crystal, symmetry, functional, volume [Å^3/atom], expt.
C1 Ti1 Zr1, Imma, PBEsol, 15.0, -
B2 La5 N6, C2/m, r2SCAN, 15.6, volume 15.60 Å³/atom (diffraction)
Ca4 Hf4 O11, Pm, r2SCAN, 13.4, -
Mn1 S8 Ta4, P63/mmc, r²SCAN+rVV10, 18.3, -
SrNb2O4, Pbcm, HSE06, 13.2, -
Ba2TiO4, P21/c, HSE06, 17.8, volume 17.61 Å³/atom (diffraction)
Ag1 As1 Ba1, P63/mmc, r2SCAN, 27.8, volume 27.32 Å³/atom (diffraction)
As1 O2 Tl1, Pbcm, r²SCAN+rVV10, 17.9, -
C1 Cl1 La1, C2/m, r2SCAN, 24.1, -
Na1 O6 Se2 Y1, Pna21, r²SCAN+rVV10, 14.2, volume 14.68 Å³/atom (diffraction)
KNaLaNbO5, P4/nmm, r2SCAN, 15.4, volume 15.55 Å³/atom (diffraction)
B1 S1 Ta2, P63/mmc, r2SCAN, 14.0, -
Mg2 Pd3 Sc3, P4/mmm, r2SCAN, 18.7, -
Cu1 Ni3 O6, Cmmm, r²SCANh, 9.0, -
Co1 Ge1 Tm1, Pnma, r2SCAN, 17.0, -
C1 S14, R-3m, HSE06+D3, 24.8, volume 25.30 Å³/atom (diffraction)
As7 Ca2 Ni12, P-6, r2SCAN, 13.6, -
Au1 Bi1 Se1, Pca21, r²SCAN+D4, 27.3, -
dipalladium silicide (Pd2Si), P-62m, r2SCAN, 14.1, volume 13.94 Å³/atom (diffraction)
Ba1 Ga1 Ge1, P63/mmc, r2SCAN, 27.9, -
CaWO4, I41/a, HSE06, 13.2, volume 13.03 Å³/atom (diffraction)
Cr2 O11 Sb2, R-3m, r²SCAN+U, 14.5, -
Ga2 O6 Sr3, I4/mmm, r²SCANh, 13.5, -
C2 Ga1 Ta3, P63/mmc, r2SCAN, 13.1, -
YSc2Rh, Pnma, PBEsol, 22.4, -
B2 Fe3, P4/mbm, r2SCAN, 8.8, -
CsPrS2, R-3m, r2SCAN, 32.0, -
LiAlSnS4, I-4, rev-vdW-DF2, 22.8, -
Sc4 Te3, Cmmm, r2SCAN, 26.5, -
ZnBeGe2N4, I-4, HSE06, 10.2, -
C1 Re2 Si1 Y1, C2/m, r2SCAN, 15.5, -
NaCl-type yttrium monosulphide, -, r2SCAN, 21.1, volume 20.65 Å³/atom (diffraction)